ordered Ga0.5Al0.5As (P3m1) by MACE-MPA-0 (machine-learned potential) => average volume per atom 24 Å^3/atom
ordered InGa0.5Al0.5O3 (R3), +1.5% biaxial strain in the (11-20) plane by MACE-MPA-0 (machine-learned potential) => average volume per atom 11 Å^3/atom
MnCoP (Pnma) by GGA-PBE => average volume per atom 11 Å^3/atom [measured: volume 11.68 Å³/atom (diffraction)]
ordered Cd0.5Zn0.5S0.5Se0.5 (Pmm2), -1.6% biaxial strain in the (001) plane by Stillinger-Weber (force field) => average volume per atom 23 Å^3/atom